{"compound": "imiterite Ag2HgS2", "method": "DD-r2SCANH with spin-orbit coupling", "calculated bandgap energy [eV]": 1.5}
{"compound": "Ni2BiS", "space_group": "I4/mmm", "method": "r2SCAN+rVV10", "calculated bandgap energy [eV]": 0.0}
{"compound": "ScHfN", "space_group": "P3m1", "method": "r2SCAN meta-GGA", "calculated bandgap energy [eV]": 0.0}
{"compound": "Zn2Sc2O5", "space_group": "R3m", "method": "HSE06 hybrid DFT", "calculated bandgap energy [eV]": 4.3}
{"compound": "ZnAlSbTe", "space_group": "R3m", "method": "an optimally tuned hybrid with spin-orbit coupling", "calculated bandgap energy [eV]": 2.0}
{"compound": "delta-LiV2O5", "space_group": "Cmcm", "method": "HSE06 hybrid DFT", "calculated bandgap energy [eV]": 1.2}
{"compound": "perovskite SrGeO3", "experiment": "band gap 2.8 eV (cubic perovskite)", "method": "an optimally tuned hybrid with spin-orbit coupling", "calculated bandgap energy [eV]": 2.8}
{"compound": "Ba(SCN)2", "space_group": "C2/c", "method": "HSE06 hybrid DFT", "calculated bandgap energy [eV]": 5.1}
{"compound": "MnIrO4", "space_group": "I41md", "method": "r2SCAN meta-GGA", "calculated bandgap energy [eV]": 0.1}
{"compound": "RbBi4Se7", "space_group": "C2/m", "method": "HSE06 hybrid DFT", "calculated bandgap energy [eV]": 1.4}
{"compound": "BaMg2O3", "space_group": "Cmc21", "method": "HSE06 hybrid DFT", "calculated bandgap energy [eV]": 5.1}
{"compound": "Li3TlCl6", "space_group": "R3", "method": "r2SCAN meta-GGA", "calculated bandgap energy [eV]": 2.7}